DFT results

Formula	Space group	System	Theory	Remark	Result	measured
PdGa₂F₈	C2/m	-	mBJ	-	calculated band gap 1.70 eV	-
GaAlSb₂	Cm	-	DFT (LDA)	-	density of states within about 0.2 eV of the Fermi level 0.391 states/eV per atom; mean Fermi velocity 9.992 10⁵ m/s	-
Ba₆MgPbO₂	Fm3̄m	+1% biaxial strain in the (001) plane	DFT-PBEsol	-	density of states within about 0.2 eV of the Fermi level 0.968 states/eV per atom; energy relative to the unstrained cell 1.051 meV/atom; mean in-plane stress, positive in tension 0.506 GPa	-
Co₅SnAs₂	Immm	-	DFT-PBEsol	-	density of states within about 0.2 eV of the Fermi level 1.026 states/eV per atom; spin polarisation near the Fermi level -11.47 %; largest spin moment on one atom 0.224 μB	-
α-Y2Si2O7	P-1	+1% uniaxial strain along [001], other dimensions held	B3PW91	-	calculated smallest direct gap 6.949 eV	-
V₅WRu₄	P4/mmm	-	DFT-r2SCAN	-	density of states within about 0.2 eV of the Fermi level 1.166 states/eV per atom; shear modulus (Hill average) 107.4 GPa; Young's modulus (Hill average) 284.4 GPa; elastic constant C11 417.6 GPa; elastic constant C12 194.5 GPa; elastic constant C13 195.5 GPa	-
TaRhCoPt	Pmmm	+1% uniaxial strain along [001]	r2SCAN-L	-	magnetic moment 0.21 μB per atom	-
Sc₂Zr₃Co₂	C2/m	-	N12	-	density of states within about 0.2 eV of the Fermi level 1.234 states/eV per atom	-
HfPd₂O₆	P3̄1m	-	DFT (LDA)	-	elastic Debye temperature 517.1 K	-
CoFe	R3̄m	-	optB86b-vdW+SOC	-	magnetic moment 1.96 μB per atom	CoFe (CuZn type, Pm-3m): saturation moment per atom = 2.35 μB (0 K, ordered state)
SiTe (silicon monotelluride)	Cmc2₁	started as Cmc21	BEEF-vdW	-	bulk modulus 18 GPa	-
Cr4Al11	P-1	at 8 GPa	DFT-r2SCAN	doubtful: the cells may differ in a second way, such as a distortion that only some of them made, so their differences needn't come from the stated change	longest distance from Cr to its first shell of neighbours 2.842 Å; change in volume -7.305 %	-
SrCd2Au2Al2	R-3m	-	PET-OMat-S (machine-learned potential)	-	bulk modulus 56 GPa	-
Cr₂Ni₂AgAu₃	Fmmm	on the lattice of Cr2Pd2AgAu3	DFT-PBEsol	-	magnetic moment 1.03 μB per atom	-
BeAl₂SiN₄	I4̄2m	-	DFT-HSE06	-	volume 9.4 Å³ per atom	-
powellite (calcium molybdate)	-	+2.25% shear strain between [110] and [001]	ωB97X	-	calculated band gap 10.21 eV	unstrained CaMoO4 (I41/a): band gap = 3.87 eV (powder, optical band gap)
ScHfIrCo	F4̄3m	-2% biaxial strain in the (110) plane	vdW-DF	-	density of states within about 0.2 eV of the Fermi level 0.644 states/eV per atom; mean Fermi velocity 3.642 10⁵ m/s; spin polarisation near the Fermi level -0.97 %; largest spin moment on one atom 0.765 μB	-
fluorite-type PtSn₂	-	+1.5% biaxial strain in the (111) plane, other dimensions held	HISS+SOC	-	calculated band gap 0.00 eV	-
GeBr₄ (germanium tetrabromide)	I4̄2m	at 3 GPa	r2SCAN+D3(BJ)-ATM	-	electron effective mass 0.82 electron masses	-
palmierite-type Ba₃Nb₂O₈	R3̄m	-	DFT-HSE06	-	lattice constant a 6.092 Å; lattice constant c 21.19 Å; density 5.309 g/cm³; mean distance to the nearest neighbour 2.019 Å; shortest distance from Nb to its first shell of neighbours 1.822 Å; longest distance from Nb to its first shell of neighbours 1.844 Å	a = 6.048, c = 21.289 Å (diffraction)
Cu₅Zn₄Pb	P4/mmm	-	BEEF-vdW	-	density of states within about 0.2 eV of the Fermi level 0.285 states/eV per atom	-
Cu₂Se (copper(I) selenide)	Pn3̄m	-	DFT-r2SCAN	-	bulk modulus 58 GPa	-
SrAg₂SiS₃Se	P1	-	MACE-MPA-0+D3(BJ) (machine-learned potential)	without LO-TO splitting	highest zone-center phonon 497 cm⁻¹	-
Cr₄Al₃	I4/mmm	-1.6% biaxial strain in the (001) plane	PBEsol+DMFT	-	calculated band gap 0.00 eV	-